First-principles data

- Rh3Ni2 (C2/m), (100) surface, 11.3 Å film: GGA-PBE average DOS within approximately ±0.2 eV of the Fermi level 1.909 states/eV per atom, spin polarisation in the vicinity of the Fermi level -8.62 %, largest local magnetic moment (spin contribution) 0.518 μB
- TiNb₂N₃ (Cmcm, no. 63), (010) surface, 22.9 Å slab: r²SCAN electron work function 3.7 eV
- Sn₃S₂Se₄ (C2/m, no. 12), two-dimensional (2D) nanosheet, 2-layer: PBE+D3(BJ) CBM depth below vacuum 5.3 eV
- VNiSi (F-43m), neutral Ni interstitial, 24-atom cell: GGA-PBEsol (remark: doubtful) average DOS within approximately ±0.4 eV of the Fermi level 0.996 states/eV per atom, spin polarisation in the vicinity of the Fermi level 49.69 %
- BNbO4 (I41/amd), (110) surface, 8.9 Å film: SevenNet-0 (machine-learned potential) surface energy 1.2 J/m²
- η-AuSn₄ (Ccce, no. 68), (001) surface, 13.3 Å slab: GGA-PBEsol electron work function 4.2 eV
- HfZrO₄ (P4̄m2, no. 115), neutral Hf vacancy (V_Hf), supercell of 24 atoms: GGA-PBE mean outward relaxation of the nearest neighbours around the defect 0.113 Å, displacement d_max of the most displaced host atom 0.203 Å
- W₂MoTe₂S₂Se₂, two-dimensional (2D) nanosheet: WC (remark: doubtful: it includes the strain energy of another functional's geometry) mixing energy relative to isostructural W₂MoS₄Se₂ and W₂MoTe₄Se₂ sheets 2.471 meV atom⁻¹
- Ti₂PtPdSi₂ (Pmn2₁, no. 31), (100) surface, 3.8 Å slab: GGA-PBE average nearest-neighbor distance 2.506 Å, slab thickness d between the centres of the outermost atoms 2.745 Å, smallest interatomic separation 2.445 Å
- CuGaBr₄ (P2/m, no. 10), two-dimensional (2D) nanosheet, 1L: PBEsol+D3(BJ) CBM depth below vacuum 4.5 eV
- Al2CO (Ima2), (100) surface, 7.9 Å film: PET-OMat-S (machine-learned potential) surface energy 1.5 J/m²
- β-Ag₂Se: GGA-PBE a 4.528 Å, lattice parameter b 7.082 Å, lattice parameter c 7.688 Å, ρ 7.939 g/cm³, average nearest-neighbor distance 2.678 Å, smallest interatomic separation 2.669 Å; vs experiment: a = 4.336, b = 7.072, c = 7.779 Å (powder, 300 K, synchrotron XRD, on the paper's own axes), density = 8.237 g/cm³ (orthorhombic, 293 K, X-ray diffraction)
- HfTiSbP (P6₃mc, no. 186), As atom occupying a P lattice site (As_P), 1 of 8 replaced: MACE-MPA-0 (machine-learned potential) substitutional energy 0.8 eV
- Fe₂CoNi (P4/mmm, no. 123), (110) surface, 8.2 Å slab: GGA-PBE magnetization M 2.0 μB/atom
- NiO (I4/mmm, no. 139), biaxially strained by +2.4% in the (001) plane: GGA-PBE (remark: not the ground state; doubtful) average DOS within approximately ±0.4 eV of the Fermi level 0.586 states/eV per atom
- GeSi₃O₈ (C2, no. 5), neutral F interstitial (Fᵢ), supercell of 24 atoms: PBE+D3 calculated widest gap in the density of states around E_F 4.559 eV, calculated electronic gap between occupied and empty levels 0.206 eV
- La2Sb (I4/mmm), (100) surface, 9.1 Å film: GGA-PBEsol average nearest-neighbor distance 3.222 Å, slab thickness d between the centres of the outermost atoms 7.471 Å, smallest interatomic separation 3.135 Å
- GeSi₅N₈ (Pm, no. 6), neutral Si self-interstitial (Siᵢ), supercell of 28 atoms: GGA-PBE calculated widest gap in the density of states around E_F 3.141 eV, calculated electronic gap between occupied and empty levels 0.054 eV
- NaAuF₄ (I4/mcm, no. 140), neutral F vacancy (V_F), supercell of 24 atoms: GGA-PBE calculated widest gap in the density of states around E_F 1.635 eV, calculated electronic gap between occupied and empty levels 0.750 eV
- NbWS4 (Cm): PBE+D3(BJ) average DOS within approximately ±0.2 eV of the Fermi level 0.452 states/eV per atom
- NiIrSi₂ (Pmn2₁, no. 31), (100) surface, 3.4 Å slab: vdW-DF-cx (remark: doubtful: it includes the strain energy of another functional's geometry) surface energy 2.2 J/m²
- monoclinic As2Se3 (P21/c), sheet, 3 layers: PBE+D3(BJ) CBM depth below vacuum 4.0 eV
- Hf₄WC₅ (R3̄m, no. 166), Ta atom occupying a Hf lattice site (Ta_Hf) (site 1 of 2), 1 of 12 replaced: r²SCAN (remark: doubtful: it includes the strain energy of another functional's geometry) substitutional energy 0.7 eV
- Al₃GaO₆ (Cm, no. 8): MACE-MPA-0+D3(BJ) (machine-learned potential) formation energy referenced to the C2/m phases of Ga₂O₃ and Al₂O₃ 16.62 meV atom⁻¹
- Mg₄TeSe₃ (R3m, no. 160), (112̄0) surface, 6.5 Å slab: GGA-PBEsol calculated band gap E_g 2.4 eV
- Y2AlSi2 (Immm), In substituting for Al, 25% In: r²SCAN average DOS within approximately ±0.4 eV of the Fermi level 0.385 states/eV per atom
- Hg2SSe (P3m1): PET-OMat-S (machine-learned potential) ΔE_f -0.2 eV atom⁻¹
- rhombohedral Bi (R-3m), (11-20) surface, 9.1 Å film: AM05 electron work function 3.9 eV; vs experiment: Bi (R-3m): work function = 4.22 eV (photoelectric)
- LaNiSi2 (Cmcm), (001) surface, 8.2 Å film: r²SCAN average nearest-neighbor distance 2.517 Å, slab thickness d between the centres of the outermost atoms 6.350 Å, smallest interatomic separation 2.256 Å
- TaSi2 (P3112), Zr substituting for Ta, 1 in 9: GGA-PBE (remark: doubtful: it includes the strain energy of another functional's geometry) substitutional energy -0.3 eV
- ZrSnS₄ (P2/m, no. 10), two-dimensional (2D) nanosheet, 1L: LDA valence band maximum below the vacuum level 6.7 eV
- SnSi₃ (P4̄m2, no. 115), neutral Sn-on-Si antisite defect (Sn_Si) (next to 2 Si and 2 Sn), Si-rich environment, 32 atoms per supercell: GGA-PBEsol ΔE_f -0.2 eV